Calculated properties

SevenNet-0 (machine-learned potential) predicts that HfO2 (space group Pbcn) (+1.5% uniaxial strain along [001]) has an atomic volume of 12.5 Å³/atom. Experiment gives unstrained HfO2 (P21/c) a volume of 11.53 Å³/atom (diffraction).
r2SCAN gives AgCu2AsSe4 (space group I-42m) (on the lattice of AgCu2SbSe4) an average distance from each atom to its closest neighbor of 2.478 Å and an average distance from the As site to its 4 nearest neighbors of 2.455 Å.
PBEsol gives InGeP (space group R3m) a density of states within about 0.2 eV of the Fermi energy of 0.296 states/eV per atom and an average electron speed at the Fermi level of 8.450 10⁵ m/s.
PET-OMat-S (machine-learned potential) predicts that MoP (space group P63/mmc) (+1% biaxial strain in the (0001) plane) has an atomic volume of 14.7 Å³/atom. Measurements on unstrained MoP (P-6m2) find a volume of 14.35 Å³/atom (diffraction).